DFT results

1. YSc2AlN4 (Cmmm), P_N center (next to 1 Al, 4 Sc and 1 Y), 1 out of 16: DFT-HSE06 (remark: doubtful: it includes the strain energy of another functional's geometry) substitution energy 3.3 eV
2. ZrIrP (P-62m), (10-10) face, t_film = 5.5 Å: rev-vdW-DF2 (remark: doubtful: it includes the strain energy of another functional's geometry) surface energy 2.3 J/m²
3. MgScCu2 (Fm-3m), Sn_Mg center, 1 out of 8: vdW-DF2 (remark: doubtful: it includes the strain energy of another functional's geometry) substitution energy 0.2 eV
4. Mg6In8Ga (R-3): DFT (LDA) density of states within about 0.4 eV of the Fermi level 0.395 states/eV per atom
5. WMo3Se2Te6 (Cm), neutral Se vacancy (site 1 of 2), 24-atom cell: HISS+SOC calculated gap between filled and empty levels 0.107 eV
6. Pt3Sb2 (Ibam), (110) face, t_film = 11.1 Å: DFT-r2SCAN density of states within about 0.2 eV of the Fermi level 0.416 states/eV per atom
7. Mg3Ir2Cu (Cmmm), (100) face, t_film = 4.3 Å: DFT-r2SCAN mean distance to the nearest neighbour 2.527 Å, distance between the film's outermost nuclei 3.067 Å, shortest distance between two atoms 2.433 Å
8. Si2N2O (Cmc21): DFT-HSE06 lattice constant a 8.888 Å, lattice constant b 5.507 Å, lattice constant c 4.858 Å; vs observed: a = 8.871, b = 5.491, c = 4.85 Å (diffraction, on the paper's own axes)
9. Li2BaMg2Si2 (R-3m), (10-10) face, t_film = 6.5 Å: DFT (LDA) density of states within about 0.2 eV of the Fermi level 0.391 states/eV per atom
10. NaTl2AlF6 (Fm-3m), (110) face, t_film = 11.7 Å: DFT-PBEsol surface energy 0.3 J/m²
11. HfVS4 (P-3m1), Ga_V center, 1 out of 6: HSEsol net spin moment of the cell 4 μB, largest spin moment on one atom 1.152 μB
12. MgRuAs (P4/nmm), Va_Ru^0 center, 24-atom supercell, referenced to the pure elements: DFT-r2SCAN formation energy 0.4 eV
13. Ni2CuSb (Fm-3m), neutral Cu vacancy, 32-atom cell: DFT-r2SCAN density of states within about 0.4 eV of the Fermi level 0.518 states/eV per atom
14. Mn3Fe3Sn2 (Pm): OFR2 magnetic moment 1.4 μB per atom
15. LaYInGa (P4mm), (110) surface, 10.4 Å film: DFT-HSE06 calculated band gap 0.0 eV
16. Pt3SeS5 (Cm), sheet, 1 layer: rVV10 (remark: doubtful) electron effective mass 0.39 electron masses
17. La6P5S (C2/m), Hf_La center (site 2 of 2), 1 out of 18: DFT-r2SCAN lattice constant a 7.338 Å, lattice constant b 12.71 Å, lattice constant c 7.338 Å, mean distance from the doped site to its 6 nearest neighbours 2.789 Å, change in volume per atom -2.401 %
18. Hg7STe6 (I-4m2), Sb substituting for Hg (site 4 of 4), 1 in 14: DFT (LDA) (remark: doubtful) substitution energy 1.6 eV
19. 3R-calcium digermanide, (11-20) face, t_film = 5.9 Å: DFT-r2SCAN surface energy 1.0 J/m²
20. Ba2Pt6GaAs (R-3m), (11-20) surface, 10.0 Å film: DFT-HSE06 work function 4.2 eV
21. δ-Pd2Al3, Ga_Pd center, 1 out of 12: PBEsol+SOC density of states within about 0.4 eV of the Fermi level 0.220 states/eV per atom
22. NbTi5Si6 (Immm), Ge_Si center (site 1 of 3), 1 out of 12: DFT-r2SCAN lattice constant a 3.596 Å, lattice constant b 4.336 Å, lattice constant c 22.76 Å, mean distance from the doped site to its 12 nearest neighbours 2.788 Å, change in volume per atom 0.971 %
23. BeP2 (beryllium diphosphide) (C2/c): SevenNet-l3i5 (machine-learned potential) formation energy -0.4 eV per atom
24. SnGe11Si2 (Cm), Va_Ge^0 center (site 9 of 11), 42-atom supercell, referenced to the pure elements: DFT-PBEsol (remark: doubtful) formation energy 2.1 eV